[HSE12s] LaTiNi intermetallic in Pnma, #62: V/N = 20.7 A^3/atom
[rVV10] CH4As2Te in P2_1/c, #14: V/N = 18.9 A^3/atom
[PBEsol] Y4IrSe3 in Cmmm: V/N = 23.5 A^3/atom
[HSE06] lithium scandium bismuth oxide LiSc2BiO6 in R3, #146, R3 configuration, 25% heteroatomic pairs: V/N = 11.8 A^3/atom
[PBEsol] B5AlP5As in P3m1, +1.5% uniaxial strain along [11-20]: V/N = 13.3 A^3/atom
[MS0] hexagonal ZrO in P-62m: V/N = 12.9 A^3/atom; vs lab value: ZrO (Fm-3m): volume 12.33 Å³/atom (diffraction)
[r²SCAN] Zn3Hg3S5Se in P1, #1: V/N = 23.1 A^3/atom
[PBEsol] palladium silicide Pd2Si3 in P6_3/mmc, #194: V/N = 15.6 A^3/atom